Calculated properties

crystal  symmetry  case  lab value  theory  remark  result
W2NbMo  P-1  -  -  HSE  -  E_form -0.08 eV/atom
CdRbK3As2  R3m, #160  -  -  r²SCAN  doubtful  mean electronic dielectric constant ε∞ 4.772; n_avg (long-wavelength limit, mean over directions) 2.184
Ca4P2IBr  P2/m, #10  -  -  PBEsol+SOC  -  volume per atom 27.4 Å³ per atom
cubic FeSrO3  -  biaxially strained by +3% in the (110) plane, cell otherwise fixed  unstrained FeSrO3 (cubic perovskite, Pm-3m): highest zone-centre phonon 559 cm⁻¹ (300 K, far-infrared ellipsometry)  r²SCAN  without LO-TO splitting  highest Γ-point phonon frequency 494 cm-1